## rhombohedral Al1 As1 In1 Sb1 (space group R3m)
PBE results
bulk modulus: 48 GPa

## ZrTiN2 (space group C2/m), -1.5% uniaxial strain along [001]
r²SCAN results
lattice constant a: 13.70 Å
lattice constant b: 3.147 Å
lattice constant c: 6.162 Å
density: 6.438 g/cm³
mean distance to the nearest neighbour: 2.167 Å
shortest distance from Ti to its first shell of neighbours: 2.122 Å

## Te2 W1, freestanding sheet, εyy = +1.6%, other strain components zero, y in-plane and ⊥ shortest lattice vector
PBE results
ionization potential: 4.74 eV

## tetragonal Co1 Mn1 O5 Sr2 (space group P4/mmm)
revPBE results
formation energy: -2.05 eV/atom

## zinc-blende MgSe (space group F-43m)
PBEsol results
formation energy: -1.21 eV/atom
observed: MgSe (phase not stated): formation enthalpy = -65.2 kcal/mol, or -1.41 eV/atom (298 K)

## trigonal Al3 Ni1 Pt1 (space group P3m1)
LDA results
density of states within about 0.2 eV of the Fermi level: 0.207 states/eV per atom

## CsCu2Br3 (space group Cmcm), -0.5% uniaxial strain along [010]
r²SCAN results
volume: 29.3 Å³/atom
observed: unstrained CsCu2Br3 (Cmcm): volume = 29.52 Å³/atom (diffraction)

## tetragonal Cu1 La1 O1 Se1 (space group P4/nmm), -1% (110) biaxial strain
r2SCAN+D3(BJ) results
electron effective mass: 0.54 m_e

## monoclinic As2 Ga5 In1 P4 (space group Cm)
PBEsol results
electron effective mass: 0.08 m_e

## β-GaS, starting from the P63/mmc structure
GW (G₀W₀@PBE) results
calculated smallest direct gap: 2.769 eV
observed: smallest direct gap = 3.05 eV (hexagonal)

## zinc blende InP (space group F4̄3m), -2.25% uniaxial deformation along [110], cell otherwise fixed
Vashishta (force field) results
energy relative to the unstrained cell: 4.819 meV/atom
uniaxial stress, positive in tension: -2.759 GPa

## FeNbAs2Cl2 (space group P-6m2), no spin
r²SCAN results
remark: doubtful: it includes the strain energy of another functional's geometry
energy relative to the ferromagnetic start: 173.2 meV per Fe atom

## triclinic Hf1 S8 Zr3 (space group P1), ε_[100] = -1.6%, uniaxial
CHGNet 0.3.0 (machine-learned potential) results
energy relative to the unstrained cell: 0.719 meV/atom
uniaxial stress, positive in tension: -0.631 GPa

## rhombohedral Cl1 I1 Li2 (space group R3̄m), -3.6% biaxial strain in (101̄0), no Poisson relaxation
LDA results
lowest optical phonon at the zone centre (negative if imaginary): 92.96 cm⁻¹
mean electronic relative permittivity: 4.120

## monoclinic Al4 S3 Se3 (space group P2/m), +1.5% uniaxial deformation along [100], cell otherwise fixed
PBE+D3(BJ) results
mean distance to the nearest neighbour: 2.408 Å
shortest distance from Se to its first shell of neighbours: 2.439 Å
longest distance from Se to its first shell of neighbours: 2.725 Å

## rhombohedral Au3 O8 Sb3 Sr2 (space group R32)
WC results
calculated band gap: 0.00 eV

## cubic Ca3 O4 Zn1 (space group Pm3̄m)
r²SCAN results
density: 4.005 g/cm³
mean distance to the nearest neighbour: 2.347 Å
lattice constant a: 4.695 Å
shortest distance from Zn to another atom: 2.347 Å

## rhombohedral Au3 Ni3 Sn2 (space group R3̄m), +2% (101̄0) biaxial strain
PBEsol results
volume: 16.0 Å³/atom

## alpha-quartz SiO₂, P = 3 GPa
PBEsol results
static dielectric constant: 4.9
observed: SiO2 (quartz, P3121) at ambient pressure: static permittivity = 4.6 (at 1 kHz)

## BaZnO2 (space group P3121), +0.75% biaxial strain in the (0001) plane
PBE results
strain normal to the (0001) plane: -0.752 %

## monoclinic In1 N8 Sc1 Y6 (space group C2/m)
PBE results
hole mass (harmonic mean over directions): 0.505 m_e

## monoclinic O6 Si2 Ti1 (space group C2), ε_[010] = -2.4%, uniaxial
PBEsol results
remark: doubtful
hole mass (harmonic mean over directions): 3.040 m_e

## monoclinic Mo4 S1 Se7 (space group Pm), -1.5% (001) biaxial strain
r²SCAN results
calculated band gap: 0.99 eV

## tetragonal Hf1 Nb1 O6 Pb2 (space group P4/mmm), P = 5 GPa
PBE results
lattice constant a: 4.079 Å
lattice constant c: 8.175 Å
density: 9.545 g/cm³
mean distance to the nearest neighbour: 2.199 Å

## monoclinic Cd1 S3 Se1 Zn3 (space group Cm), -0.8% (001) biaxial strain
PBE results
remark: without LO-TO splitting
highest zone-center phonon: 309 cm-1

## monoclinic Ge1 Hf1 N4 Si1 (space group Cm)
PBEsol results
remark: without LO-TO splitting
highest zone-center phonon: 943 cm-1

## tetragonal Bi2 Pt8 Te1 (space group P4/mmm)
LDA results
density of states within about 0.4 eV of the Fermi level: 0.434 states/eV per atom

## CdGeCl6, sheet, on the lattice of CdSiCl6
LDA results
electron affinity: 5.50 eV

## VSnSe4 (space group P2/m)
PBE+D3(BJ) results
lattice constant a: 5.707 Å
lattice constant b: 3.531 Å
lattice constant c: 6.668 Å
density: 6.005 g/cm³
mean distance to the nearest neighbour: 2.540 Å
β of the conventional cell: 92.26 °

## Sn2Ge2SeSTe2 (space group Pm), +3% biaxial strain in the (001) plane, other dimensions held
rev-vdW-DF2 results
mean distance to the nearest neighbour: 2.692 Å
shortest distance from Sn to its first shell of neighbours: 2.634 Å
longest distance from Sn to its first shell of neighbours: 2.972 Å

## trigonal Al1 Ga1 In1 P3 (space group P3m1), P3m1 atomic arrangement with 17% mixed pairs
PBE+D3(BJ) results
calculated band gap: 0.99 eV

## rhombohedral Co3 Ru1 Si4 (space group R3)
WC results
remark: doubtful: the smearing may have much effect on the result
density of states within about 0.2 eV of the Fermi level: 0.752 states/eV per atom
spin polarisation near the Fermi level: -4.66 %
largest spin moment on one atom: 0.044 μB